At the PET-OMat-S (machine-learned potential) level, Zr2PbC in P63/mmc shows a formation energy of -0.72 eV/atom. According to DFT (r2SCAN), Nb1 O5 V1 in No. 129 (-1% uniaxial deformation along [001]) has an energy relative to the unstrained cell of 0.514 meV/atom and a uniaxial stress, positive in tension of -0.967 GPa. According to hybrid DFT (HSE06), Ga3 In2 Sb5 in No. 8 has a volume of 31.3 Å³/atom. According to DFT (LDA), As1 Ge1 P1 Sn1 Zn1 in No. 1 (biaxially strained by +2% in the (001) plane) (remark: doubtful: the gap is so narrow that the bands may be crossed or inverted) has a computed band gap of 0.09 eV. According to WC, Fe3 Ni1 in No. 123 has a density of states within about 0.2 eV of the Fermi level of 1.117 states/eV per atom, a spin polarisation near the Fermi level of -59.00 % and a largest spin moment on one atom of 2.686 μB. At the PBEsol+SOC level, Co2 Ge1 Pd1 Si2 in No. 123 (external pressure of 6 GPa) (remark: doubtful: the result may owe much to the strain of another method's geometry) shows a density of states within about 0.2 eV of the Fermi level of 0.621 states/eV per atom. According to DFT-PBEsol, Ge2 Ru1 V5 in No. 115 (-1.6% uniaxial deformation along [100]) has a volume of 12.8 Å³/atom. According to DFT-PBEsol, Co3 Ga1 in No. 63 has a bulk modulus of 211 GPa. At the DFT-PBEsol level, NiAgAu2In2 in P3m1 shows a volume of 17.3 Å³/atom. According to SCAN, Ni1 Zn7 in No. 225 (biaxially strained by -3.6% in the (111) plane) has a density of states within about 0.2 eV of the Fermi level of 0.275 states/eV per atom. At the r2SCAN+D3(BJ) level, Br1 I3 Sn1 in No. 31 shows a volume of 44.9 Å³/atom. According to DFT-PBEsol, Ca1 Ni1 O2 in No. 123 (external pressure of 12 GPa) (remark: doubtful) has a spin polarisation near the Fermi level of -43.72 %. According to SevenNet-0 (machine-learned potential), Au1 Ni1 Sn6 in No. 148 has an elastic constant C44 of 6.77 GPa, a Poisson's ratio (Hill average) of 0.448, a longitudinal speed of sound in a polycrystal of 2.852 km/s, a transverse speed of sound in a polycrystal of 0.878 km/s and an elastic Debye temperature of 102.1 K. According to DFT (r2SCAN), ZrRuAs in P-62m has a density of states within about 0.2 eV of the Fermi level of 0.620 states/eV per atom. At the rev-vdW-DF2 level, Ge3C2 in I-4m2 (at 4 GPa) shows a volume of 13.8 Å³/atom. At the rev-vdW-DF2 level, As1 B2 Ga2 N3 in No. 160 shows a formation energy of -0.46 eV/atom. According to DFT (r2SCAN), Al1 As1 Ga6 Sb6 in No. 160 (biaxially strained by -2% in the (0001) plane) has a lattice constant a of 4.215 Å, a lattice constant c of 74.37 Å, a density of 5.446 g/cm³, a mean distance to the nearest neighbour of 2.584 Å, a shortest distance from As to its first shell of neighbours of 2.458 Å and a longest distance from As to its first shell of neighbours of 2.544 Å. At the DFT (LDA) level, MgRuCuZn in Pmmm (+1.2% biaxial strain in the (001) plane) shows a density of states within about 0.2 eV of the Fermi level of 0.438 states/eV per atom, a mean Fermi velocity of 4.261 10⁵ m/s, an energy relative to the unstrained cell of 3.109 meV/atom and a mean in-plane stress, positive in tension of 3.132 GPa. According to r2SCAN+rVV10, O1-NiO2 (applied [11-20]–[1-100] shear of +1.12%) (remark: doubtful) has a hole mass (harmonic mean over directions) of 3.540 m_e. According to MGGAC, Np1 Sn3 in No. 123 ((100) plane strained biaxially by +1.5%, remaining dimensions unchanged) has a density of states within about 0.4 eV of the Fermi level of 0.496 states/eV per atom and a largest spin moment on one atom of 3.828 μB. Measurements on unstrained Np1 Sn3 (Pm-3m) find an ordered moment of 0.28 μB (for Np). At the DFT-PBEsol level, Ba7 Li2 O40 P12 Sn2 in No. 2 shows a static dielectric constant of 10.0. At the DFT-PBEsol level, Al2 Np1 in No. 227 shows a lattice constant a of 7.642 Å, a density of 8.662 g/cm³ and a mean distance to the nearest neighbour of 2.857 Å. In experiments on it, a = 7.785 Å (X-ray diffraction) and the density is 8.189 g/cm³ (X-ray density). According to DFT (LDA), C9H7N3OTe in No. 2 (remark: doubtful: it includes the strain energy of another functional's geometry) has a formation energy of -0.13 eV/atom. At the DFT-PBEsol level, Al5 Ga1 P4 Sb2 in No. 8 shows a computed band gap of 0.60 eV.